DFT results

formula, symmetry, case, method, remark, result, lab value
molybdenum phosphide (MoP), P-6m2, at a pressure of 2.5 GPa, GGA-PBE, -, theoretical energy gap 0.00 eV, "MoP (P-6m2) at ambient pressure: band gap = 0 eV (a metal, no gap)"
Y2ScGaAlN5, Cm, "ε_[100] = +1.5%, uniaxial", GGA-PBEsol, -, energy difference ΔE with respect to the unstrained lattice 2.086 meV atom⁻¹; applied uniaxial stress (σ > 0 for tension) 3.983 GPa, -
TiGe2O6, C2, -, GGA-PBEsol, without LO-TO splitting, ω_max(Γ) 944 cm⁻¹, -
InGaSc2N4, P3m1, P3m1 order with 30% unlike pairs, GGA-PBEsol, -, energy relative to the P3m1 ordering with 20% unlike pairs 3.423 meV atom⁻¹, -
rubidium silver sulfide RbAgS, I4/mmm, -, GGA-PBE, -, hole eff. mass (directional harmonic avg.) 1.396 m_0, -
barium tin hafnium oxide BaSnHf2O6, Pmm2, biaxially strained by +0.8% in the (001) plane, r²SCAN, -, conduction-band effective mass 0.90 m_0, -
Mg8Ni4B, Fd-3m, -, GGA-PBE, -, unit-cell edge length a 11.91 Å, -
SrAu2S4, I41/a, -, GGA-PBEsol, -, theoretical lowest direct bandgap 0.999 eV, -
indium aluminum nitride InAl2N3, Cmc21, "ε_[001] = +1.5%, uniaxial", GGA-PBEsol, -, atomic volume 12.0 Å³/atom, -
ordered Ba0.5Sr0.5PbO3, Imm2, -, PBE0@PBE, -, theoretical lowest direct bandgap 1.450 eV, -
argutite (germanium dioxide), -, biaxially strained by +2% in the (001) plane, revPBE+D3, -, atomic volume 10.2 Å³/atom, unstrained GeO2 (P42/mnm): volume = 9.26 Å³/atom (diffraction)
Hf3NbO8, P-4m2, -, SCAN, doubtful, electronic density of states near the Fermi level (within about 0.4 eV) 0.257 states/eV per atom, -